Calculated properties

r²SCAN0 run on cubic indium(II) telluride (No. 225) (remark: the same as without the splitting, since it is a metal in r²SCAN0) finished: maximum phonon frequency at Γ with the non-analytical term correction = 80.0 cm-1
mBJ run on CsYCdSe3 (Cmcm), on the r2SCAN+rVV10 structure finished: calculated band-gap energy = 3.0 eV; vs experiment: optical gap 2.54 eV (for light along the 11.1 Å axis, at an unstated temperature, by optical absorption, on a single crystal)
DFT (r2SCAN) run on cubic Ru3Sn7 (No. 229) finished: atomization energy per atom = 4.34 eV/atom
DFT (r2SCAN) run on B2 nickel titanium finished: second-order elastic constant C33 = 204 GPa, second-order elastic constant C44 = 47.2 GPa, second-order elastic constant C66 = 47.2 GPa; vs experiment: C44 40 GPa (B2)
RPBE run on AlH3 (R-3c) finished: calculated direct band gap = 1.77 eV; vs experiment: optical gap 3.72 eV (powder, UV-vis diffuse reflectance absorption edge)
HSE06, corrected for spin-orbit coupling run on Na2Te (Fm-3m) finished: calculated band-gap energy = 2.6 eV
revPBE run on monoclinic Bi3ClO4 (No. 15) finished: volume per atom = 21 Å³ per atom; vs experiment: volume 18.66 Å³/atom (293 K, diffraction)
BEEF-vdW run on anosovite-type tritantalum pentanitride finished: volume per atom = 13 Å³ per atom; vs experiment: volume 12.73 Å³/atom (diffraction)
r²SCAN+rVV10 with independent particles and HSE06's gap, where absorption reaches 1 per μm run on orthorhombic Se4Sn2Sr (No. 43), geometry optimized at the r²SCAN+rVV10 level (remark: it relaxed far from the starting structure) finished: calculated optical gap = 1.96 eV
BEEF-vdW run on pyrochlore yttrium dititanate (No. 227) finished: cell length a = 10.189 Å; vs experiment: a = 10.095 Å (pyrochlore, X-ray diffraction)
r²SCAN+D4 run on trigonal Br9Rb3Sb2 (No. 164) finished: calculated direct band gap = 2.05 eV; vs experiment: optical gap 2.48 eV
HSE06+D3 run on tetragonal thorium oxide selenide (No. 129) finished: calculated direct band gap = 1.39 eV; vs experiment: band gap 1.65 eV (single crystal, single-crystal optical absorption)
revPBE run on 1T-vanadium(IV) selenide (No. 164) finished: local spin moment on V = 0.91 Bohr magnetons
DFT (LDA) run on β-NbPt3 finished: cell length a = 4.843 Å, b-axis length = 5.505 Å, cell length c = 9.229 Å, lattice parameter β = 100.71 degrees; vs experiment: b = 5.537 Å (on the paper's own axes)
r²SCANh run on L12 LuPt3 (No. 221) finished: volume per atom = 17 Å³ per atom; vs experiment: volume 16.33 Å³/atom (diffraction)
DFT-PBEsol run on orthorhombic BaCuO5Yb2 (No. 62) finished: volume per atom = 13 Å³ per atom; vs experiment: volume 13.28 Å³/atom (diffraction)
DFT (r2SCAN) run on perovskite sodium trifluoromanganate (remark: in its own antiferromagnetic order) finished: net magnetization = 0.0 μB per atom
PBE0 run on orthorhombic rhodium monogermanide finished: ΔEf = -0.8 eV/atom; vs experiment: formation enthalpy -110 kJ/mol (by direct synthesis calorimetry)
rev-vdW-DF2 run on K2WO4 (C2/m) finished: ΔEf = -2.3 eV/atom; vs experiment: formation enthalpy -1581.6 kJ/mol (monoclinic, 298 K)
PBE0 run on tetragonal neodymium orthovanadate finished: maximum phonon frequency at Γ with the non-analytical term correction = 979 cm-1
B3LYP run on antifluorite dipotassium selenide (No. 225) finished: cell length a = 7.783 Å; vs experiment: a = 7.692 Å (antifluorite)
r²SCANh run on HfGeO4 (I41/a) finished: second-order elastic constant C33 = 353 GPa, second-order elastic constant C44 = 88.3 GPa, second-order elastic constant C66 = 119 GPa
HSE06+D3 run on AuSe (C2/m) finished: cell length a = 8.057 Å, b-axis length = 3.665 Å, cell length c = 6.303 Å, lattice parameter β = 107.31 degrees; vs experiment: a = 8.355, b = 3.663, c = 6.262 Å (X-ray diffraction, on the paper's own axes)
revPBE+D3 run on Heusler LiPd2Ge (Fm-3m) finished: cell length a = 5.935 Å; vs experiment: a = 6.008 Å (Heusler L21, 300 K, powder XRD)
hybrid DFT (HSE06) run on orthorhombic EuLiPSe4 (No. 40), geometry optimized at the r²SCAN+rVV10 level finished: calculated direct band gap = 1.37 eV; vs experiment: band gap 2.0 eV
MS2 run on ferrosilite (iron(II) metasilicate) (No. 61) finished: ΔEf = -2.1 eV/atom; vs experiment: formation enthalpy -2.4775 eV/atom (ferrosilite, 298 K)
HSE06+D3 run on sodalite-type Al6Ca4O16W (No. 217) (remark: D3 may have made this false) finished: calculated band-gap energy = 5.7 eV
HISS run on Ba2In2Se5 (Pbca), on the r2SCAN+rVV10 structure finished: calculated band-gap energy = 2.7 eV
r²SCAN0 run on rock-salt barium monoselenide (No. 225) finished: ΔEf = -2.5 eV/atom; vs experiment: formation enthalpy -89 kcal/mol (298.15 K)
hybrid DFT (HSE06) run on LiYF4 (I41/a), on the r2SCAN structure finished: calculated band-gap energy = 10.3 eV; vs experiment: band gap 10.0 eV (scheelite)
G0W0 from HSE06 run on cristobalite-type boron orthophosphate (No. 82), r2SCAN-optimized structure finished: calculated direct band gap = 11.95 eV
BEEF-vdW run on cotunnite-type calcium dihydride finished: volume per atom = 12 Å³ per atom; vs experiment: volume 11.98 Å³/atom (diffraction)